Within PBE, a neutral missing Al atom (v<sub>Al</sub>) in LiAlS<sub>2</sub> (P3m1) (36-atom simulation cell) (remark: doubtful: the moment doesn't fit the electron count, so bands are partly filled on this k-mesh) is found to have a calculated widest gap near the Fermi level of 1.875 eV and a calculated gap between filled and empty levels of 0.000 eV. A neutral Cl-on-Br antisite in K2BrCl (P4/mmm) (32-atom cell) was studied in HSE06@PBE, where its calculated widest gap near the Fermi level equals 5.661 eV and its calculated gap between filled and empty levels equals 5.661 eV. ordered GeS<sub>0.25</sub>Se<sub>0.5</sub>Te<sub>0.25</sub> (Pm) was studied in rev-vdW-DF2, where its calculated widest gap near the Fermi level equals 0.669 eV and its calculated gap between filled and empty levels equals 0.669 eV. The neutral Ga self-interstitial (Ga<sub>i</sub>) in Ga<sub>2</sub>AlPAs<sub>2</sub> (Pm) (24-atom simulation cell) was studied in rev-vdW-DF2, where its calculated widest gap near the Fermi level equals 0.381 eV and its calculated gap between filled and empty levels equals 0.000 eV. Within HSE06@PBE, Mg4ZnO5 (C2/m) is found to have a calculated widest gap near the Fermi level of 5.410 eV and a calculated gap between filled and empty levels of 5.410 eV. Within vdW-DF-cx, Li<sub>3</sub>NbS<sub>4</sub> (P-43m) is found to have a calculated widest gap near the Fermi level of 2.688 eV and a calculated gap between filled and empty levels of 2.688 eV. wurtzite SnC was studied in r2SCANh, where its calculated widest gap near the Fermi level equals 1.630 eV and its calculated gap between filled and empty levels equals 1.630 eV. Within HSE06@PBE, a neutral Al-on-Ga antisite in GaAlO3 (R3c) (40-atom cell) is found to have a calculated widest gap near the Fermi level of 5.817 eV and a calculated gap between filled and empty levels of 5.817 eV. In the lab, GaAlO3 (alloy, R-3c) shows a band gap of 6.45 eV (film, XPS energy-loss onset). GeSi2 (C2/m) was studied in PBE, where its calculated widest gap near the Fermi level equals 0.567 eV and its calculated gap between filled and empty levels equals 0.567 eV. A neutral missing O atom (v<sub>O</sub>) in Si<sub>2</sub>COS (Cc) (30-atom simulation cell) was studied in LDA, where its calculated widest gap near the Fermi level equals 1.810 eV and its calculated gap between filled and empty levels equals 1.810 eV. Within PBEsol, neutral F at an interstitial site (F<sub>i</sub>) in α-BeSO<sub>4</sub> (30-atom simulation cell) is found to have a calculated widest gap near the Fermi level of 6.601 eV and a calculated gap between filled and empty levels of 0.000 eV. Within r2SCAN, a neutral missing O atom (v<sub>O</sub>) (next to 4 Zn) in ordered Mg<sub>0.2</sub>Zn<sub>0.8</sub>O (I-4) (40-atom simulation cell) is found to have a calculated widest gap near the Fermi level of 2.156 eV and a calculated gap between filled and empty levels of 2.156 eV. In experiments on Mg0.2Zn0.8O (alloy, wurtzite, P63mc), the optical gap is 3.75 eV (film, 300 K, nominal composition, Mg fraction 0.1725 by EDX, Tauc plot of absorption). Within PBEsol, LiYSe<sub>2</sub> (R-3m) is found to have a calculated widest gap near the Fermi level of 1.357 eV and a calculated gap between filled and empty levels of 1.357 eV. A neutral Mo antisite on the W site (Mo<sub>W</sub>) in ordered W<sub>0.5</sub>Mo<sub>0.5</sub>Se<sub>2</sub> (Pmma) (24-atom simulation cell) was studied in r2SCAN0, where its calculated widest gap near the Fermi level equals 2.082 eV and its calculated gap between filled and empty levels equals 2.082 eV. Experimentally, W0.5Mo0.5Se2 (monolayer, P63/mmc) has an optical gap of 1.57 eV (monolayer, 300 K, photoluminescence). Within HSEsol, ordered MgS<sub>0.5</sub>Se<sub>0.5</sub> (C2/m) (-2.4% in-plane biaxial strain, (11-20)-oriented (pseudocubic {110})) is found to have a calculated widest gap near the Fermi level of 2.714 eV and a calculated gap between filled and empty levels of 2.714 eV. Within HSE06, a neutral Sc vacancy in MgScGaO4 (R3m) (28-atom cell) is found to have a calculated widest gap near the Fermi level of 2.537 eV, a calculated gap between filled and empty levels of 0.171 eV, a net spin moment of the cell of 3 μB and a largest spin moment on one atom of 0.657 μB.